Relaxed structures from a DFT study of Ca on Cd's site in CdS (F-43m)

They can include metastable forms and reference structures, such as a clean host or a free molecule. Learned potentials proposed many of the starting structures, and made any amorphous part.

A periodic cell (CaCd26S27), relaxed in r2SCAN:
54
Lattice="-8.8163 0 8.8163 0 8.8163 8.8163 -8.8163 8.8163 0" pbc="T T T"
Cd -5.881 2.95 2.936
Cd -0.006 2.943 2.945
Cd -5.865 8.812 2.952
S -4.413 4.416 4.404
S -7.357 7.343 4.411
S -10.299 10.281 4.407
Cd -2.945 2.954 5.871
Cd -11.747 5.861 5.885
Cd -5.892 5.881 5.88
Cd -8.829 8.827 5.877
Cd -2.958 8.809 5.859
Cd -5.881 11.742 5.878
S -7.351 4.397 7.347
S -10.287 7.338 7.344
S -4.418 7.34 7.349
S -13.225 10.281 7.334
S -10.291 13.232 7.342
S -7.356 10.281 7.351
Cd -5.871 2.943 8.81
Cd -2.984 5.849 8.82
Cd -8.819 5.881 8.814
Cd -11.753 8.827 8.805
Cd -5.885 8.823 8.818
Cd -2.943 11.749 8.819
Cd -8.821 11.775 8.811
Ca -8.808 17.546 8.825
S -10.285 4.398 10.282
S -13.221 7.342 10.276
S -7.348 7.338 10.284
S -16.11 10.331 10.338
S -10.28 10.281 10.277
S -4.413 10.277 10.294
S -13.235 13.195 10.295
S -7.347 13.229 10.285
S -10.383 16.062 10.379
Cd -11.75 5.881 11.743
Cd -5.888 5.865 11.745
Cd -8.814 8.822 11.749
Cd -2.976 8.808 11.785
Cd -11.755 11.742 11.751
Cd -8.828 14.659 11.796
S -10.282 7.341 13.217
S -13.226 10.278 13.223
S -7.338 10.275 13.221
S -16.153 13.194 13.214
S -10.294 13.189 13.237
S -13.223 16.121 13.225
Cd -8.811 5.849 14.649
Cd -8.814 11.748 14.689
Cd -14.662 17.622 14.658
S -10.333 10.313 16.116
S -16.068 16.062 16.068
S -13.211 13.19 16.155
Cd -14.652 14.659 17.621

A periodic cell (CaCd26S27, charge +2), relaxed in r2SCAN:
54
Lattice="-8.8163 0 8.8163 0 8.8163 8.8163 -8.8163 8.8163 0" pbc="T T T"
Cd -2.926 3.069 0.21
Cd -0.203 3.042 2.9
Cd -5.846 2.96 2.971
Cd -5.68 8.548 3.136
S -4.404 4.493 4.412
S -7.441 7.368 4.369
S -10.322 10.3 4.371
Cd -3.156 8.56 5.661
Cd -5.832 6.023 5.848
Cd -8.761 14.505 5.772
Cd -2.964 2.965 5.852
Cd -8.607 3.068 5.892
Cd -8.863 8.891 5.877
Cd -5.915 11.731 5.912
S -7.312 4.662 7.318
S -10.33 7.395 7.302
S -13.262 10.299 7.31
S -10.293 13.215 7.341
S -7.359 10.268 7.361
S -4.35 7.376 7.451
S -9.58 1.85 8.056
Cd -5.915 3.043 8.612
Ca -8.894 16.96 8.739
Cd -8.819 6.068 8.814
Cd -11.755 8.892 8.768
Cd -8.815 11.767 8.817
Cd -5.781 14.517 8.774
Cd -5.877 8.893 8.864
Cd -11.861 14.505 8.874
S -8.087 1.8 9.543
S -13.263 7.369 10.19
S -10.314 4.662 10.321
S -7.303 7.394 10.328
S -10.271 10.268 10.273
S -4.367 10.298 10.326
S -13.346 13.058 10.315
S -7.331 13.204 10.3
S -10.497 15.873 10.5
Cd -5.888 5.859 11.745
Cd -11.72 11.729 11.717
Cd -11.786 6.022 11.798
Cd -8.769 8.892 11.755
Cd -11.803 17.597 11.807
Cd -8.857 14.516 11.851
S -16.134 13.059 13.104
S -13.234 10.279 13.214
S -13.225 16.081 13.224
S -10.184 7.375 13.281
S -7.308 10.298 13.265
S -10.317 13.071 13.331
Cd -14.643 17.597 14.644
Cd -11.748 14.676 14.699
S -15.95 15.874 15.952
S -13.117 13.071 16.132

A periodic cell (CaCd63S64), relaxed in r2SCAN:
128
Lattice="-11.755 0 11.755 0 11.755 11.755 -11.755 11.755 0" pbc="T T T"
Cd -5.865 5.865 0.011
Cd -5.881 2.946 2.941
Cd -8.817 5.882 2.938
Cd -2.94 5.88 2.938
Cd 0.001 2.96 2.961
Cd -8.788 11.757 2.967
S -4.411 4.412 4.41
S -7.349 7.351 4.406
S -10.287 10.281 4.408
S -13.231 13.224 4.41
Cd -5.878 0.012 5.877
Cd -8.814 2.946 5.874
Cd -2.942 2.947 5.88
Cd -11.745 5.865 5.889
Cd -5.88 5.888 5.875
Cd -0.011 5.87 5.868
Cd -8.819 8.818 5.88
Cd -5.877 11.745 5.878
Cd -11.759 11.759 5.878
Cd -8.816 14.692 5.878
S -7.345 4.412 7.344
S -10.285 7.346 7.349
S -4.408 7.35 7.347
S -13.227 10.282 7.346
S -7.351 10.283 7.349
S -16.162 13.226 7.348
S -10.289 13.224 7.349
S -13.228 16.163 7.351
Cd -5.875 2.947 8.812
Cd -14.69 5.869 8.819
Cd -8.817 5.88 8.815
Cd -2.939 5.884 8.815
Cd -11.757 8.817 8.816
Cd -5.884 8.817 8.814
Cd -14.694 11.758 8.816
Cd -8.819 11.758 8.817
Cd -2.966 11.755 8.789
Cd -11.755 14.699 8.818
Cd -5.877 14.691 8.817
Cd -8.812 17.625 8.812
S -10.283 4.404 10.283
S -13.224 7.342 10.286
S -7.35 7.345 10.284
S -16.164 10.282 10.283
S -10.286 10.283 10.286
S -4.412 10.28 10.286
S -19.099 13.224 10.28
S -13.224 13.223 10.286
S -7.35 13.223 10.288
S -16.159 16.163 10.282
S -10.288 16.168 10.288
S -13.226 19.108 10.284
Cd -5.887 5.87 11.743
Cd -11.755 5.876 11.755
Cd -14.693 8.817 11.753
Cd -8.818 8.817 11.755
Cd -2.986 8.777 11.761
Cd -17.631 11.759 11.751
Cd -11.756 11.757 11.754
Cd -5.881 11.758 11.757
Cd -20.549 14.715 11.756
Cd -14.692 14.699 11.755
Cd -8.82 14.699 11.754
Cd -2.956 14.708 11.753
Cd -11.756 17.645 11.754
Ca -11.747 23.45 11.763
S -13.227 4.404 13.227
S -16.161 7.346 13.225
S -10.285 7.342 13.225
S -19.101 10.281 13.223
S -13.224 10.283 13.224
S -7.346 10.281 13.227
S -16.161 13.224 13.222
S -10.286 13.223 13.224
S -4.411 13.223 13.23
S -19.088 16.169 13.23
S -13.222 16.168 13.222
S -7.351 16.162 13.227
S -16.192 19.067 13.234
S -10.283 19.108 13.226
S -21.972 13.284 13.293
S -13.323 21.939 13.324
Cd -8.818 5.872 14.692
Cd -17.63 8.818 14.692
Cd -11.754 8.817 14.692
Cd -14.693 11.758 14.691
Cd -8.817 11.757 14.693
Cd -17.632 14.692 14.694
Cd -11.756 14.698 14.69
Cd -14.699 17.625 14.697
Cd -11.764 20.528 14.742
Cd -17.64 20.564 14.697
Cd -14.736 23.506 14.735
S -13.226 7.346 16.16
S -16.161 10.283 16.159
S -10.283 10.281 16.164
S -19.084 13.224 16.181
S -13.222 13.223 16.16
S -7.348 13.225 16.162
S -22.035 16.169 16.177
S -16.163 16.151 16.165
S -10.283 16.161 16.159
S -19.102 19.086 16.162
S -13.234 19.064 16.194
S -16.188 22.022 16.189
Cd -14.695 8.817 17.627
Cd -11.752 11.758 17.63
Cd -14.693 14.691 17.633
Cd -17.632 17.625 17.633
Cd -20.568 20.564 17.625
Cd -14.697 20.563 17.641
S -13.224 10.28 19.099
S -16.179 13.223 19.086
S -10.279 13.222 19.1
S -19.1 16.151 19.102
S -13.228 16.164 19.092
S -22.031 19.067 19.074
S -16.159 19.084 19.105
S -19.075 22.021 19.077
Cd -11.748 8.777 20.524
Cd -20.529 23.505 20.529
Cd -11.758 14.707 20.554
Cd -17.624 20.563 20.568
S -21.94 21.938 21.943
S -13.285 13.27 21.98
S -16.173 16.164 22.037
S -19.07 19.064 22.031
Cd -20.522 20.528 23.502

A periodic cell (CaCd26S27), relaxed in HSE06:
54
Lattice="-8.8163 0 8.8163 0 8.8163 8.8163 -8.8163 8.8163 0" pbc="T T T"
Cd -5.881 2.95 2.936
Cd -0.006 2.943 2.945
Cd -5.865 8.812 2.952
S -4.413 4.416 4.404
S -7.357 7.343 4.411
S -10.299 10.281 4.407
Cd -2.945 2.954 5.871
Cd -11.747 5.861 5.885
Cd -5.892 5.881 5.88
Cd -8.829 8.827 5.877
Cd -2.958 8.809 5.859
Cd -5.881 11.742 5.878
S -7.351 4.397 7.347
S -10.287 7.338 7.344
S -4.418 7.34 7.349
S -13.225 10.281 7.334
S -10.291 13.232 7.342
S -7.356 10.281 7.351
Cd -5.871 2.943 8.81
Cd -2.984 5.849 8.82
Cd -8.819 5.881 8.814
Cd -11.753 8.827 8.805
Cd -5.885 8.823 8.818
Cd -2.943 11.749 8.819
Cd -8.821 11.775 8.811
Ca -8.808 17.546 8.825
S -10.285 4.398 10.282
S -13.221 7.342 10.276
S -7.348 7.338 10.284
S -16.11 10.331 10.338
S -10.28 10.281 10.277
S -4.413 10.277 10.294
S -13.235 13.195 10.295
S -7.347 13.229 10.285
S -10.383 16.062 10.379
Cd -11.75 5.881 11.743
Cd -5.888 5.865 11.745
Cd -8.814 8.822 11.749
Cd -2.976 8.808 11.785
Cd -11.755 11.742 11.751
Cd -8.828 14.659 11.796
S -10.282 7.341 13.217
S -13.226 10.278 13.223
S -7.338 10.275 13.221
S -16.153 13.194 13.214
S -10.294 13.189 13.237
S -13.223 16.121 13.225
Cd -8.811 5.849 14.649
Cd -8.814 11.748 14.689
Cd -14.662 17.622 14.658
S -10.333 10.313 16.116
S -16.068 16.062 16.068
S -13.211 13.19 16.155
Cd -14.652 14.659 17.621

A periodic cell (CaCd26S27, charge +2), relaxed in HSE06:
54
Lattice="-8.8163 0 8.8163 0 8.8163 8.8163 -8.8163 8.8163 0" pbc="T T T"
Cd -2.928 3.068 0.211
Cd -0.206 3.043 2.903
Cd -5.845 2.971 2.972
Cd -5.674 8.534 3.141
S -4.404 4.501 4.412
S -7.433 7.368 4.38
S -10.328 10.304 4.372
Cd -3.161 8.547 5.656
Cd -8.769 14.513 5.772
Cd -2.964 2.976 5.852
Cd -8.606 3.067 5.889
Cd -5.838 6.015 5.854
Cd -8.865 8.893 5.876
Cd -5.914 11.727 5.91
S -7.317 4.648 7.322
S -10.327 7.396 7.305
S -13.261 10.304 7.303
S -10.289 13.217 7.345
S -4.36 7.377 7.442
S -7.358 10.268 7.361
S -9.579 1.846 8.056
Cd -5.912 3.043 8.61
Ca -8.892 16.953 8.741
Cd -8.818 6.065 8.815
Cd -11.757 8.893 8.766
Cd -8.815 11.763 8.817
Cd -5.784 14.526 8.782
Cd -5.875 8.894 8.867
Cd -11.862 14.513 8.866
S -8.09 1.8 9.54
S -13.253 7.369 10.198
S -10.31 4.649 10.315
S -7.306 7.397 10.326
S -10.271 10.268 10.274
S -4.367 10.303 10.333
S -13.337 13.066 10.305
S -7.335 13.205 10.296
S -10.489 15.868 10.491
Cd -5.89 5.859 11.743
Cd -11.722 11.726 11.719
Cd -11.781 6.015 11.793
Cd -8.767 8.893 11.757
Cd -8.848 14.526 11.849
Cd -11.798 17.591 11.801
S -16.144 13.066 13.113
S -13.234 10.263 13.215
S -13.226 16.084 13.223
S -10.192 7.376 13.272
S -7.301 10.302 13.265
S -10.306 13.08 13.322
Cd -11.747 14.676 14.7
Cd -14.649 17.591 14.65
S -15.959 15.868 15.959
S -13.126 13.08 16.142

A periodic cell (CaCd26S27, charge +2), relaxed in DD-RSH-CAM:
54
Lattice="-8.8163 0 8.8163 0 8.8163 8.8163 -8.8163 8.8163 0" pbc="T T T"
Cd -2.924 3.064 0.21
Cd -0.204 3.038 2.899
Cd -5.846 2.971 2.971
Cd -5.689 8.553 3.127
S -4.404 4.504 4.412
S -7.432 7.371 4.377
S -10.328 10.304 4.372
Cd -3.147 8.566 5.67
Cd -8.767 14.511 5.767
Cd -2.963 2.977 5.853
Cd -8.607 3.063 5.893
Cd -5.841 6.015 5.857
Cd -8.865 8.891 5.875
Cd -5.912 11.725 5.909
S -7.319 4.647 7.324
S -10.328 7.397 7.304
S -13.261 10.304 7.303
S -10.288 13.222 7.346
S -4.356 7.38 7.441
S -7.358 10.269 7.36
S -9.576 1.838 8.059
Cd -5.917 3.039 8.611
Ca -8.891 16.954 8.742
Cd -8.818 6.066 8.815
Cd -11.758 8.892 8.767
Cd -8.815 11.763 8.817
Cd -5.78 14.525 8.781
Cd -5.874 8.893 8.866
Cd -11.866 14.511 8.867
S -8.094 1.792 9.537
S -13.256 7.371 10.199
S -10.308 4.648 10.313
S -7.306 7.398 10.327
S -10.272 10.269 10.274
S -4.367 10.303 10.333
S -13.34 13.061 10.307
S -7.336 13.209 10.296
S -10.482 15.87 10.484
Cd -5.89 5.858 11.744
Cd -11.723 11.724 11.721
Cd -11.777 6.015 11.791
Cd -8.767 8.892 11.758
Cd -11.795 17.59 11.799
Cd -8.849 14.525 11.852
S -16.142 13.062 13.109
S -13.235 10.262 13.214
S -13.226 16.085 13.223
S -10.192 7.379 13.275
S -7.301 10.302 13.265
S -10.307 13.076 13.324
Cd -11.747 14.675 14.7
Cd -14.651 17.59 14.653
S -15.967 15.87 15.966
S -13.123 13.076 16.141

A periodic cell (CaCd26S27), relaxed in DD-RSH-CAM:
54
Lattice="-8.8163 0 8.8163 0 8.8163 8.8163 -8.8163 8.8163 0" pbc="T T T"
Cd -5.881 2.95 2.936
Cd -0.006 2.943 2.945
Cd -5.865 8.812 2.952
S -4.413 4.416 4.404
S -7.357 7.343 4.411
S -10.299 10.281 4.407
Cd -2.945 2.954 5.871
Cd -11.747 5.861 5.885
Cd -5.892 5.881 5.88
Cd -8.829 8.827 5.877
Cd -2.958 8.809 5.859
Cd -5.881 11.742 5.878
S -7.351 4.397 7.347
S -10.287 7.338 7.344
S -4.418 7.34 7.349
S -13.225 10.281 7.334
S -10.291 13.232 7.342
S -7.356 10.281 7.351
Cd -5.871 2.943 8.81
Cd -2.984 5.849 8.82
Cd -8.819 5.881 8.814
Cd -11.753 8.827 8.805
Cd -5.885 8.823 8.818
Cd -2.943 11.749 8.819
Cd -8.821 11.775 8.811
Ca -8.808 17.546 8.825
S -10.285 4.398 10.282
S -13.221 7.342 10.276
S -7.348 7.338 10.284
S -16.11 10.331 10.338
S -10.28 10.281 10.277
S -4.413 10.277 10.294
S -13.235 13.195 10.295
S -7.347 13.229 10.285
S -10.383 16.062 10.379
Cd -11.75 5.881 11.743
Cd -5.888 5.865 11.745
Cd -8.814 8.822 11.749
Cd -2.976 8.808 11.785
Cd -11.755 11.742 11.751
Cd -8.828 14.659 11.796
S -10.282 7.341 13.217
S -13.226 10.278 13.223
S -7.338 10.275 13.221
S -16.153 13.194 13.214
S -10.294 13.189 13.237
S -13.223 16.121 13.225
Cd -8.811 5.849 14.649
Cd -8.814 11.748 14.689
Cd -14.662 17.622 14.658
S -10.333 10.313 16.116
S -16.068 16.062 16.068
S -13.211 13.19 16.155
Cd -14.652 14.659 17.621
